compound  symmetry  functional  result  measured
tetragonal pentamolybdenum trisilicide  I4/mcm  BEEF-vdW  lattice constant a 9.689 Å; lattice constant c 4.917 Å  a = 9.648, c = 4.91 Å (W5Si3 type)
B20 CoSi  P213  HSE06+D3  lattice constant a 4.383 Å  a = 4.447 Å (FeSi type (B20), X-ray diffraction)
C15 NbCo2  Fd-3m  r²SCANh  lattice constant a 6.794 Å  a = 6.778 Å (293 K, X-ray powder diffraction with Si internal standard)
Ga2Sn2S5  Pna21  B3LYP  lattice constant a 13.030 Å; lattice constant b 6.581 Å; lattice constant c 11.226 Å  a = 12.41, b = 6.22, c = 10.88 Å (diffraction, on the paper's own axes)